LiEu2IrO6 (P21/c): calculated and measured properties

Volume: expt.: 11.73 Å³/atom (diffraction) | calculated: r2SCAN meta-GGA 11.77 Å³/atom; DFT (PBE) 12.11 Å³/atom